DFT results

formula	space group	theory	result	observed
CdCoNa₂O₄	#82	r²SCAN+U	max. atomic-sphere spin moment ms 2.18 Bohr magnetons	-
KMnP	#129	r²SCAN+rVV10	max. atomic-sphere spin moment ms 3.88 Bohr magnetons	ordered moment = 3.96 μB (powder, for Mn, 12 K, neutron diffraction)
MnPdZr₄	#124	r2SCAN meta-GGA	max. atomic-sphere spin moment ms 3.16 Bohr magnetons	-
AgBaF₇Mg	#14	r2SCAN meta-GGA	max. atomic-sphere spin moment ms 0.95 Bohr magnetons; total energy of the lowest non-AM ordering minus that of the lowest AM ordering -4.3 meV per magnetic atom	-
Ca2CrNbO6	I4/m	r²SCAN+U	max. atomic-sphere spin moment ms 2.35 Bohr magnetons	-
F₂FeO₂Sb	#15	r²SCAN+U	max. atomic-sphere spin moment ms 4.03 Bohr magnetons; total energy of the lowest non-AM ordering minus that of the lowest AM ordering -4.7 meV per magnetic atom	-
Ti8VSb2	Immm	r2SCAN meta-GGA	max. atomic-sphere spin moment ms 0.64 Bohr magnetons	-
Cr₂F₇	#74	r²SCAN+U	max. atomic-sphere spin moment ms 2.39 Bohr magnetons	-
Mn2NiZnN	P4/mmm	r2SCAN meta-GGA	max. atomic-sphere spin moment ms 2.99 Bohr magnetons; total energy of the lowest non-AM ordering minus that of the lowest AM ordering -48 meV per magnetic atom	-
RbCdVCl6	C2	r²SCAN+U+rVV10	max. atomic-sphere spin moment ms 1.75 Bohr magnetons	-
MgPa₂Rb₂Te₆	#12	r²SCAN+rVV10	max. atomic-sphere spin moment ms 1.07 Bohr magnetons	-
BaMnO2Br	Cmcm	r²SCAN+U	max. atomic-sphere spin moment ms 3.23 Bohr magnetons	-
FeIr₄P₃Y₂	#115	r2SCAN meta-GGA	max. atomic-sphere spin moment ms 2.74 Bohr magnetons	-
V4Ni5	I4/mmm	r2SCAN meta-GGA	max. atomic-sphere spin moment ms 0.62 Bohr magnetons	-
AlMnV	#156	r2SCAN meta-GGA	max. atomic-sphere spin moment ms 2.89 Bohr magnetons	-
MoCoNi	Imm2	r2SCAN meta-GGA	max. atomic-sphere spin moment ms 1.27 Bohr magnetons	-